Computed values

crystal & space group & system & functional & remark & result & observed \\
\hline
monoclinic Li2BaSiSSe3 & Cm & Cl incorporated on the Se sublattice (site 1 of 2), 1 of 12 replaced & r2SCAN & - & calculated gap between filled and empty levels 1.104 eV & - \\
tetragonal Mg5Y intermetallic & P4/mmm & (101) surface, 6.7-Å-thick slab & LDA & - & work function 3.72 eV & - \\
(11-20)-oriented trigonal cobalt platinum oxide CoPt2O6 surface & P-31m & 10.2-Å-thick slab & HISS & - & ionization potential 6.64 eV & - \\
M-type GdTaO4 & C2/c & K substituting for Ta, 1 in 8 & r2SCAN & - & calculated widest gap near the Fermi level 3.072 eV; calculated gap between filled and empty levels 1.296 eV & - \\
tetragonal CaMgIn intermetallic & I4/mmm & neutral interstitial O atom, 30-site supercell, all Δμ = 0 relative to the elemental phases & r2SCAN+rVV10 & - & formation energy -4.75 eV & - \\
CeCu2Si2 & I4/mmm & neutral Ce vacancy, 25-atom cell, from the pure elements & SevenNet-0 (machine-learned potential) & - & formation energy 3.69 eV & - \\
tetragonal silver bismuth tungstate (AgBiW2O8) & I-4 & - & HSE06 & - & calculated widest gap near the Fermi level 3.881 eV; calculated gap between filled and empty levels 3.881 eV & - \\
MnZn12 & Im-3 & - & PBEsol & - & magnetic moment 0.17 μB/atom & - \\
B2 PdCu & Pm-3m & Re substituting for Cu, 1 in 16 & r2SCAN & - & substitution energy 1.23 eV & - \\
Ni4Cu & I4/m & (110) surface, 7.8 Å film & PBEsol & - & surface energy 2.86 J/m2 & - \\
tetragonal hafnium titanium copper germanide HfTiCu2Ge4 & P4mm & neutral antisite Cu on the Ti sublattice, 32-site supercell, all Δμ = 0 relative to the elemental phases & r2SCAN & - & formation energy 3.24 eV & - \\
hexagonal Ta4Rh3 intermetallic & P6/mmm & neutral interstitial N atom, Ta-rich limit, 28-atom supercell & HSE06 & doubtful: it includes the strain energy of another functional's geometry & formation energy -0.71 eV & - \\
Sc4Ag2InAl & R-3m & (10-10) surface, 5.6 Å film & r2SCAN & - & density of states within about 0.2 eV of the Fermi level 0.839 states/eV per atom & - \\
trigonal Sr2RuGa6 intermetallic & P-3 & Hg incorporated on the Ga sublattice, 1 of 18 replaced & HSE06 & - & density of states within about 0.4 eV of the Fermi level 0.342 states/eV per atom & - \\
alpha-zinc orthovanadate & - & Zr incorporated on the vanadium sublattice, 1 of 4 replaced & HSE06 & doubtful: a hybrid seldom loses a moment, so this one has probably kept a false state from its start & calculated widest gap near the Fermi level 3.856 eV; calculated gap between filled and empty levels 0.000 eV; net spin moment of the cell 0.000 μB; largest spin moment on one atom 0.118 μB & undoped Zn3V2O8 (Cmce): band gap = 2.96 eV (powder, UV-vis absorption edge with integrating sphere) \\
tetragonal MnPd6Ni intermetallic & P4/mmm & Cu incorporated on the Ni sublattice, 1 of 4 replaced & r2SCAN & - & lattice constant a 3.862 Å; lattice constant c 7.756 Å; mean distance from the doped site to its 12 nearest neighbours 2.726 Å; change in volume per atom 0.148 % & - \\